Computed values

We ran HSE06 on K3TaNb2O9 in P-3 and found that its computed band gap is 5.55 eV. In experiments on Nb3Ge (phase not stated), the band gap is 0 eV (a metal, no gap). When Nb3Ge in P42/n is calculated with r2SCAN, the computed band gap is 0.00 eV. We ran HSE06 on In4AlSbAs4 in I-4 and found that its computed band gap is 0.75 eV. Measurements on Mg3As2 (cubic, Ia-3) find a band gap of 2.6 eV. When trigonal Mg3As2 is calculated with HSE06, the computed band gap is 1.54 eV. When Mg2SnO4 in P4122 is calculated with HSE06, the computed band gap is 4.81 eV. We ran HSE06 on Na2Sr2CaSnO6 in Fddd and found that its computed band gap is 4.31 eV. We ran HSE06 on Be6BN4 in P-3m1 and found that its computed band gap is 0.00 eV. We ran HSE06 on Ta2W2O11 in R-3m and found that its computed band gap is 4.33 eV. We ran HSE06 on KIn(SH)4 in I-4 and found that its computed band gap is 4.07 eV. We ran HSE06 on MnSiO3 in C2/c and found that its computed band gap is 4.21 eV. We ran r2SCAN on Rh7PdZn6Te in P3m1 and found that its computed band gap is 0.00 eV. When T′-Pr2CuO4 is calculated with HSE06 (remark: 4f levels left out), the computed band gap is 2.27 eV. When NaLi2Sb in Fm-3m is calculated with HSE06, the computed band gap is 1.23 eV. When BiFeO3 in Pcca is calculated with HSE06, the computed band gap is 3.41 eV. We ran HSE06 on Ag16FeAl7B8O32 in I-4 and found that its computed band gap is 2.20 eV. We ran r2SCAN on K3Sc3PoSe5 in Cm and found that its computed band gap is 1.53 eV. We ran HSE06 on Li8Sr3Ca3CuP3N12 in P21 and found that its computed band gap is 3.30 eV. We ran HSEsol on In3TaO7 in P-1 and found that its computed band gap is 4.27 eV. When GaBP2 in I-42d is calculated with r2SCAN+rVV10, the computed band gap is 1.15 eV. When Ca5V3O13 in P63/m is calculated with HSE06, the computed band gap is 3.48 eV. We ran DD-r2SCANH with spin-orbit coupling on Tl2CdO2 in P-3m1 and found that its computed band gap is 1.42 eV. We ran HSE06 on PbTe23S12O84 in P1 and found that its computed band gap is 2.84 eV. When Ga23Sn6IrO48 in Cm is calculated with r2SCANh, the computed band gap is 1.81 eV. We ran HSE06 on La3AgSb2Te2 in Cc and found that its computed band gap is 0.45 eV. We ran r2SCAN on CaAs in P-62m and found that its computed band gap is 0.10 eV. When CaBe5N4 in I-4 is calculated with an optimally tuned hybrid, the computed band gap is 4.53 eV. In the lab, BiB3O6 (C2) shows a band gap of 4.55 eV (single crystal). When alpha-BiB3O6 in C2 is calculated with HSE06, the computed band gap is 5.42 eV. When PbBi2S4 in R-3m is calculated with HSE06 with spin-orbit coupling, the computed band gap is 0.89 eV. When WMo2C3 in P-62m is calculated with r2SCAN, the computed band gap is 0.00 eV. We ran HSE06 on Ir3OsSb3Te2S3 in R3 and found that its computed band gap is 1.38 eV. We ran r2SCAN+rVV10 on Sr3Cd2As2S2 in R-3m and found that its computed band gap is 1.42 eV. We ran r2SCAN+rVV10 on SiP2O7NH3 in P3 and found that its computed band gap is 6.48 eV.